Simulation summary

PuRh2 (Fd-3m) by MS-PBEl → density of electronic states g(E) within roughly 0.4 eV on either side of the Fermi level 2.119 states/eV per atom, degree of spin polarisation around E_F 77.95 %, maximum local spin moment 5.088 Bohr magnetons
Li2H8AsPC2O6 (P21) by SCAN+rVV10 (remark: doubtful: it includes the strain energy of another functional's geometry) → heat of formation -1.2 eV/atom
MnRhAs (P63mc) by PET-OMat-S (machine-learned potential) (remark: without LO-TO splitting) → highest phonon wavenumber at q = 0 (without LO–TO splitting) 236 1/cm
geikielite (MgTiO3), beryllium on the magnesium site (BeMg), 1-in-8 replacement by PBEsol → substitutional energy 1.2 eV
RbCrSnSe4 (No. 6), bismuth on the tin site (BiSn), 1-in-4 replacement by LC-ωPBE → calculated E_LUMO − E_HOMO 5.543 eV, net spin magnetisation per cell 11 Bohr magnetons, maximum local spin moment 3.110 Bohr magnetons
V7Pd (No. 229) by HSE06 → average volume per atom 13 A^3/atom
TiAgIn (P63/mmc) by r2SCAN+D3(BJ) → heat of formation -0.1 eV/atom
ZrGe2N4 (No. 122) by M06 → calculated E_g 4.7 eV
ordered Sn0.0625Si0.4375Ge0.5 (No. 115), aluminum on the silicon site (AlSi) (site 3 of 4), 1-in-14 replacement by PBEsol → substitutional energy 0.2 eV
PdCoGe (No. 189), manganese on the cobalt site (MnCo), 1-in-9 replacement by r2SCAN (remark: not the ground state; doubtful: the cells may differ in a second way, such as a distortion that only some of them made, so their differences needn't come from the stated change) → substitutional energy -1.2 eV
MoSiC2 (R3m) by r2SCAN → a-axis lattice constant 3.106 Å, cell parameter along the c axis 16.69 Å
CdZn2S3 (No. 160) by HSE06 → average volume per atom 22 A^3/atom
Zr6NiCl15 (No. 229) by PBEsol → density of electronic states g(E) within roughly 0.4 eV on either side of the Fermi level 0.352 states/eV per atom
ordered Sn0.4Ge0.6 (No. 15) by r2SCAN → a-axis lattice constant 6.031 Å, unit-cell edge length b 30.38 Å, cell parameter along the c axis 4.260 Å
SrPtAs (No. 109) by HSE06 → calculated E_g 0.0 eV; vs experimental value: SrPtAs (P63/mmc): band gap 0 eV (a metal, no gap)
Zn2GeSiN4 (No. 6) by r2SCAN → a-axis lattice constant 4.425 Å, unit-cell edge length b 3.088 Å, cell parameter along the c axis 6.433 Å
KLiRhF6 (No. 149), neutral fluorine self-interstitial (F_i), 27-atom host supercell by r2SCAN → net spin magnetisation per cell 4 Bohr magnetons, maximum local spin moment 0.804 Bohr magnetons
HfZrS3Te (No. 164), neutral vacancy on the zirconium sublattice (VZr), 36-atom host supercell by r2SCAN+D3(BJ) → average outward movement of the atoms coordinating the defect site 0.078 Å, maximum displacement of a host atom from its unrelaxed position 0.778 Å
Rh2Sb (Pnma), (100) surface, 11.4 Å film by PET-OMat-S (machine-learned potential) → surface energy 1.1 J m-2
Ti5Mn4Cu (No. 123) by PET-OMat-S (machine-learned potential) → C44 35.22 GPa, ν_VRH 0.361, v_L (polycrystal) 5.697 km s⁻¹, polycrystalline transverse sound velocity 2.659 km s⁻¹, Θ_D (elastic) 373.9 K
Ga7P3As4 (R3), Cd substituting for Ga (site 3 of 3), 1 in 14 by r2SCAN → substitutional energy 1.6 eV
WIr3 (No. 221) by r2SCAN → calculated E_g 0.0 eV
Li3Ba3SbBi2 (No. 189) by HSE06 → m_e* 0.29 m₀
ordered Sn0.75Si0.25O2 (No. 71) by r2SCAN → Θ_D (elastic) 596.5 K